Computed values

[DFT (PBEsol)] Heusler Co₂FeGa, +1.6% biaxial (001) strain at constant perpendicular cell length: total magnetic moment per atom = 1.25 μB/atom [measured: unstrained Co2FeGa (Fm-3m): saturation moment per atom 1.26 μB]
[hybrid DFT (HSE06)] Co₆Ge₄Pt (P3m1), biaxial ε∥ = +3%, (0001) plane (remark: doubtful: this method may have relaxed the cell to another structure than the given one): total magnetic moment per atom = 0.89 μB/atom
[DFT (PBEsol)] CoNi2Cu2Al5 (P4mm): total magnetic moment per atom = 0.04 μB/atom
[DFT (PBEsol)] Fe₄PdPt (F4̄3m): total magnetic moment per atom = 1.65 μB/atom
[r2SCAN+rVV10] NbO₈TaV₂ (Cmm2), moments aligned ferromagnetically: total magnetic moment per atom = 0.33 μB/atom
[DFT (PBEsol)] Ru2Al2Co (R3m), on the lattice of Ru2Rh2Co: total magnetic moment per atom = 0.14 μB/atom
[DFT (PBEsol)] CaCoF₅ (C2/m), biaxial ε∥ = -1%, (001) plane: total magnetic moment per atom = 0.00 μB/atom
[DFT (PBEsol)] Mn2Ga5 (P4/mbm), at 3 GPa: total magnetic moment per atom = 0.55 μB/atom [measured: Mn2Ga5 (P4/mbm) at ambient pressure: saturation moment per atom 0.3871 μB (magnetisation measurement)]
[TPSS] Ba2CuF6 (I4/mmm): total magnetic moment per atom = 0.11 μB/atom
[DFT (LDA)] Ag₂Au₅Mn (I4/mmm): total magnetic moment per atom = 0.53 μB/atom
[DFT (PBEsol)] Ag₂Ge₂Sm (I4/mmm), biaxial ε∥ = -2%, (001) plane: total magnetic moment per atom = 1.13 μB/atom
[AM05] CuMn₂O₄ (Fd3̄m), ↑↑ spin arrangement: total magnetic moment per atom = 0.71 μB/atom
[optPBE-vdW] double perovskite Ba₂LuO₆Ru: total magnetic moment per atom = 0.30 μB/atom
[DFT (r2SCAN)] Mo3InO9 (P6mm), +1.2% uniaxial strain along [0001]: total magnetic moment per atom = 0.08 μB/atom
[PBEsol+U+SOC] O₂Pr₂S (P3̄m1), +1.5% biaxial (112̄0) strain at constant perpendicular cell length: total magnetic moment per atom = 0.77 μB/atom
[TM] O₃PbV (P2₁/m), moments aligned ferromagnetically: total magnetic moment per atom = 0.20 μB/atom
[DFT (r2SCAN)] Ti2Co3Cu2 (R3m): total magnetic moment per atom = 0.71 μB/atom
[WC] Ag₄NiPt₅ (P4/mmm): total magnetic moment per atom = 0.14 μB/atom
[DFT (PBEsol)] FeMnNiPd (Pmmm): total magnetic moment per atom = 0.00 μB/atom
[DFT (r2SCAN)] Al₂FeIr₂MnNb₂ (P4̄m2), biaxial ε∥ = +1.5%, (001) plane: total magnetic moment per atom = 0.65 μB/atom
[DFT (PBEsol)] NiPd₄Pt₅ (P4/mmm), in the Pt₅NiCu₄ lattice: total magnetic moment per atom = 0.04 μB/atom
[r2SCAN+rVV10] CoCuNb₄W₂ (R3̄m): total magnetic moment per atom = 0.17 μB/atom
[DFT (LDA)] CCr₂PtW (P4/mmm), biaxial ε∥ = -0.5%, (001) plane: total magnetic moment per atom = 0.00 μB/atom
[DFT (r2SCAN)] RuSb₂U (P4/nmm): total magnetic moment per atom = 0.57 μB/atom
[optB88-vdW] Cu₃FeZr₄ (P4/mmm): total magnetic moment per atom = 0.00 μB/atom
[r2SCAN+SOC] CoTa (Pm3̄m) (remark: not the ground state): total magnetic moment per atom = 0.92 μB/atom
[HSE06+D3(BJ)] S₃SeVW (P3m1), at a pressure of 8 GPa: total magnetic moment per atom = 0.16 μB/atom
[hybrid DFT (HSE06)] Sc2MoS (R-3m): total magnetic moment per atom = 0.49 μB/atom
[DFT (r2SCAN)] CoCu₂Pt₂ (P3̄m1): total magnetic moment per atom = 0.49 μB/atom
[MGGAC] MoPt₂Se₆ (C2/m): total magnetic moment per atom = 0.23 μB/atom
[WC] Fe₂TiZn (P4/mmm) (remark: doubtful): total magnetic moment per atom = 0.66 μB/atom
[DFT (LDA)] Al₃Co₃NbTi (Pmm2): total magnetic moment per atom = 0.14 μB/atom